## hexagonal InAlO$_{3}$ (P6$_{3}$/mmc, No. 194), cell parameters taken from InGaO$_{3}$
HSE06 results
computed band-gap energy: 3.55 eV

## orthorhombic FeCoPdNi (Pmmm, No. 47), strained +3.6% in shear between [001] and [100]
RPBE results
magnetization M: 1.39 μ_B/atom
lab value: unstrained Fe0.25Co0.25Ni0.25Pd0.25 (alloy, Fm-3m): saturation moment per atom = 1.458 μB (50 K, isothermal magnetization curve)

## monoclinic Sb$_{2}$Te$_{3}$ (C2/m, No. 12)
r2SCANh results
computed band-gap energy: 0.68 eV
lab value: Sb2Te3 (tetradymite, R-3m): band gap = 0.3 eV (298 K)

## zinc-blende AlP
GW (G0W0 from PBE) results
computed minimum vertical band gap: 4.230 eV
lab value: smallest direct gap = 3.63 eV (zincblende, 4 K, optical)